C16H14N4NiO6S4 [#2]
functional: r²SCAN+rVV10
E above hull: 201 meV atom⁻¹
atomisation energy per atom: 4.97 eV per atom
crystallographic density D_x: 1.90 g/cm³

ZrMn4P2 [P42/mnm]
functional: r²SCAN
4d-projected local density of states at the Fermi level per eV per zirconium atom: 0.54
3d-projected local density of states at the Fermi level per eV per manganese atom: 0.90
3p-projected local density of states at the Fermi level per eV per phosphorus atom: 0.081

SrAu6Ga [R-3m]
functional: r²SCAN
abs. cross section per particle volume (small sphere in water, 400–700 nm): 20 μm²/μm³
abs. cross section per particle volume (small sphere in water, 700–1350 nm): 4.1 μm²/μm³

C17H14CuN5S [#2]
functional: r²SCAN+rVV10
nearest-neighbour C–H distance: 1.08 Å
nearest-neighbour C–N distance: 1.18 Å
nearest-neighbour C–S distance: 1.64 Å
nearest-neighbour Cu–N distance: 1.91 Å

MnAuSb [#216]
functional: r²SCAN
magnetic moment on the manganese atom: 3.88 Bohr magnetons
magnetic moment on the gold atom: 0.04 Bohr magnetons
magnetic moment on the antimony atom: -0.16 Bohr magnetons
measured: ordered moment 4.2 μB (for Mn)

In2CrPuO8 [#65]
functional: r²SCAN
atomic volume: 12.3 Å3/atom

Eu4Re6O19 [I23]
functional: r²SCAN
magnetic moment on the europium atom: 6.34 Bohr magnetons

PtCu4Au3 [#139]
functional: r²SCAN
Fermi-level density of states g(E_F) in the presence of SOC: 0.27 per eV per atom

NiZr3S6 [#148]
functional: r²SCAN
remark: metallic, and in good metals electrons carry most of the heat
B/G: 1.77
longitudinal sound velocity: 5.22 km s⁻¹
shear sound velocity: 2.96 km s⁻¹
average speed of sound: 3.29 km s⁻¹
Debye temperature: 363 K
κ_min: 0.85 W/(m K)

TaPd9Ga2 [#123]
functional: r²SCAN
modulus of rigidity: 67.9 GPa
elastic modulus: 182 GPa
transverse contraction ratio: 0.34
crystallographic density D_x: 11.9 g/cm³
hydrostatic bulk modulus: 185 GPa
universal anisotropy index A^U: 0.78

La7Ni2S2 [Imm2]
functional: r²SCAN
electric field gradient V_zz at Ni: -5.66 ×10²¹ V/m²
quadrupole asymmetry parameter for nickel: 0.76
Ni NQCC (absolute value): 22.2 MHz
maximum nickel nuclear quadrupole resonance (NQR) frequency: 12.1 MHz

NaMgIn2Cl5 [#36]
functional: r²SCAN+rVV10
mean Bader charge on sodium atoms: 0.88 e
mean Bader charge on magnesium atoms: 1.74 e
mean Bader charge on indium atoms: 0.76 e
mean Bader charge on chlorine atoms: -0.83 e

Hg3AsS4Br [#186]
functional: r²SCAN
nearest-neighbour As–S distance: 2.28 Å
nearest-neighbour Hg–S distance: 2.47 Å
nearest-neighbour Hg–Br distance: 3.05 Å

Nb3IrPt2 [#123]
functional: r²SCAN
Fermi-level density of states: 0.61 per eV per atom

Sr3LaB24 [Cmmm]
functional: r²SCAN
ε″ (interband, 3 eV): 5.5
ε″ (interband, 5 eV): 7.7

Ti4Ni2In5 [#10]
functional: r²SCAN
magnetization M: 0.05 μ_B/atom